DFT results

TiNb₄CN₄ in #156 by PBEsol => theoretical E_gap 0.00 eV
TbSH in #129 by HSE06 => theoretical E_gap 0.00 eV
Ba₄SrTe₅ in #166, +2.4% uniaxial strain along [0001] by HSE06 => theoretical E_gap 2.31 eV
AsF₄ in #1 by DD-r2SCANH+SOC => theoretical E_gap 8.93 eV
NbP₂ (niobium diphosphide) in #12, +1.2% uniaxial strain along [010] by HISS+SOC => theoretical E_gap 0.00 eV
Sr2Nb2O7 in Cmc21 by BEEF-vdW => theoretical E_gap 2.86 eV; vs observed: band gap 3.9 eV (layered perovskite)
AgInCl₄ in #82 by r2SCAN+D3(BJ) => theoretical E_gap 2.98 eV
Y₄Ru₃In in #123 by HSE06 => theoretical E_gap 0.00 eV
BaZrO₃ (barium zirconate) in #194 by r²SCAN => theoretical E_gap 3.67 eV; vs observed: BaZrO3 (cubic perovskite, Pm-3m): band gap 5.3 eV
HfSn₂S₆ in #148, at 2 GPa by MN15-L => theoretical E_gap 1.12 eV
Rb₂Ca₂SbBi in #99, on the lattice of K2Ca2SbBi by r²SCAN => theoretical E_gap 1.91 eV
Heusler LiAg₂In by LDA (VWN) => theoretical E_gap 0.00 eV
In2BaCl2Br2 in C2/m, on the lattice of In2PbCl2Br2 by LDA (VWN) => theoretical E_gap 2.25 eV
D022-Mn₃Ga by PBEsol+DMFT => theoretical E_gap 0.00 eV; vs observed: band gap 0 eV (tetragonal DO22, a metal, no gap)
Zr₂WN₃ in #71 by LDA => theoretical E_gap 0.00 eV
B₂Al₃P₃Sb₂ in #160 by HSE06 => theoretical E_gap 0.00 eV
W₃NbSi₈ in #123 by HLE17 => theoretical E_gap 0.00 eV
Cs2Au2ZnHgTe4 in C222 by HSE06 => theoretical E_gap 1.73 eV
Sr₂Ca₂Bi₂S in #139, -4.5% uniaxial strain along [001], other dimensions held by HSE06 => theoretical E_gap 0.98 eV
K2SnBrI3 in Immm by HSE06 => theoretical E_gap 1.24 eV
CdZn₄SeTe₄ in #160, -1.2% biaxial strain in the (10-10) plane by HISS => theoretical E_gap 1.59 eV
Mg₂Al₂S₂Se₃ in #164 by HSE06+D3 => theoretical E_gap 2.44 eV
alpha-lead(II) oxide by SCAN => theoretical E_gap 1.32 eV; vs observed: band gap 1.9 eV (tetragonal alpha-PbO, optical measurement)
Ca₂Ta₂O₇ (calcium pyrotantalate) in #63, at 20 GPa by HSE06 => theoretical E_gap 4.48 eV